Simulation summary

With GGA-PBEsol, we obtain for YInN2 (Cmmm) a volume of 13.5 Å³ per atom. Calculations on monoclinic Al5HfCaSb5 (Cm) with GGA-PBEsol yield a volume of 22.7 Å³ per atom. With PET-MAD-S 1.6 (machine-learned potential), we obtain for Sc4YN5 (C2/m) a volume of 12.0 Å³ per atom. With r²SCAN, we obtain for monoclinic TaW2Nb (P2/m) (-1.6% equibiaxial strain in (001)) a volume of 16.6 Å³ per atom. Calculations on orthorhombic FeLiF3 (Cmc21) (+1.2% equibiaxial strain in (001)) with LDA yield a volume of 9.9 Å³ per atom. As measured, Ni (Fm-3m) has a volume of 10.94 Å³/atom (diffraction). With GGA-PBEsol, we obtain for cubic Ni (Im-3m) a volume of 10.5 Å³ per atom. With PET-OMAD-S (machine-learned potential), we obtain for tetragonal Hg2SeTe (P-4m2) a volume of 31.7 Å³ per atom. Calculations on hexagonal Ni6Si2Ge (P-6) with SevenNet-l3i5 (machine-learned potential) (remark: doubtful: it relaxed to a cell whose proportions differ from the given one's by over 8%) yield a volume of 11.5 Å³ per atom. In experiments on unstrained SnBaO3 (Pm-3m), the volume is 13.87 Å³/atom (diffraction). Calculations on cubic perovskite SnBaO3 (uniaxial strain ε = +1% along [001]) with rigid-ion Morse (force field) yield a volume of 14.1 Å³ per atom. Experiment gives Ru (P63/mmc) a volume of 13.55 Å³/atom (diffraction). With r²SCAN, we obtain for cubic Ru (Fm-3m) a volume of 13.6 Å³ per atom. Calculations on HfTi2CN2 (P3m1) with GGA-PBE yield a volume of 10.7 Å³ per atom. With PET-MAD-S 1.6 (machine-learned potential), we obtain for orthorhombic TiHfO4 (Pmmm) (+1% equibiaxial strain in (001)) a volume of 11.7 Å³ per atom.